First-principles data

Crystal; Space group; Method; Remark; Highest zone-center phonon [cm-1]; experiment
Au2HgSiS2Se2; Fmm2; PET-OMat-S+D3(BJ) (machine-learned potential); without LO-TO splitting; 464; -
Ni1 Pt2 Ru5; R-3m, rhombohedral; MACE-MPA-0 (machine-learned potential); without LO-TO splitting; 311; -
Ag1 Au1 Ba2 F2 Te2; P-4m2, tetragonal; GGA-PBEsol; without LO-TO splitting; 231; -
MoSiC2; P-4m2; SevenNet-0 (machine-learned potential); without LO-TO splitting; 685; -
Al1 Ir7; I4/mmm, tetragonal; SevenNet-l3i5 (machine-learned potential); without LO-TO splitting; 255; -
Au1 Pd5 Sb1; P4/mmm, tetragonal; PET-MAD-S 1.6 (machine-learned potential); without LO-TO splitting; 213; -
Mg1 O6 Sc2 Sn1; P-6m2, hexagonal; SevenNet-0 (machine-learned potential); without LO-TO splitting; 694; -
Ba1 Cd1 Se1 Te1; R3m, rhombohedral; PET-MAD-S 1.6 (machine-learned potential); without LO-TO splitting; 139; -
CBrN; P4/nmm; rVV10; without LO-TO splitting; 2188; CBrN (Pmmn): highest zone-centre phonon 2190 cm⁻¹ (polycrystal, 78 K, Raman)
Co2In; C2/m; MACE-MPA-0 (machine-learned potential); without LO-TO splitting; 188; -
Sr4GeSeCl2; P2/m; GGA-PBEsol; without LO-TO splitting; 175; -
bismuth nickel oxide (BiNiO3); R3m, rhombohedral; CHGNet 0.3.0 (machine-learned potential); without LO-TO splitting; 486; -